Simulation summary

* CoNiAl2 [P21], (100) surface, 9.1 Å film: r2SCAN meta-GGA (remark: doubtful: it includes the strain energy of another functional's geometry) surface formation energy 2.00 J/m^2
* ZrNb3C2N2 [P3m1], (11-20) slab, film thickness 6.1 Å: GGA-PBEsol mean nearest-neighbor separation 2.087 Å, separation of the film's two opposite outermost atomic planes 4.761 Å, smallest interatomic separation 2.009 Å
* ruthenium diboride (RuB2), slab model of the (100) surface, thickness: approx. 7 Å: GGA-PBEsol work function 4.98 eV
* AgGaSeTe [P3m1]: PBE+D3(BJ) electronic density of states near the Fermi level (within about 0.2 eV) 0.361 states/eV per atom, mean carrier speed at the Fermi energy 6.362 10⁵ m/s
* tantalum(IV) sulfide (TaS2) [R-3m]: r²SCAN+rVV10 (remark: doubtful: it includes the strain energy of another functional's geometry) formation enthalpy -1.23 eV/atom; vs experiment: TaS2 (hexagonal): formation enthalpy -354 kJ/mol, or -1.223 eV/atom (298 K)
* WVSe4, 2D sheet: GGA-PBEsol formation enthalpy -0.62 eV/atom
* ZnAg3 [P63/mmc], neutral Ag-on-Zn antisite, 24-atom cell: GGA-PBEsol (remark: doubtful) electronic density of states near the Fermi level (within about 0.4 eV) 0.254 states/eV per atom
* niobium monoarsenide (NbAs) [I41md], (100) slab, film thickness 5.2 Å: SCAN calculated E_gap 0.00 eV; vs experiment: bulk NbAs (I41md): band gap 0 eV (a metal, no gap)
* SrZnPF [P4/nmm], Ge substituting for P, 1 out of 8: mBJ (remark: doubtful) total spin magnetic moment of the cell 0.333 μ_B, highest spin moment of any atom 0.090 μ_B
* Ge5SiN8 [R-3m]: GGA-PBEsol a 5.764 Å, lattice constant c 14.10 Å
* Mg3ICl5 [P31m], 2D sheet, 1 monolayer: DFT-LDA formation enthalpy -1.95 eV/atom
* ZrO2 [P42/nmc]: HSEsol calculated E_gap 5.63 eV; vs experiment: band gap 5.8 eV (tetragonal)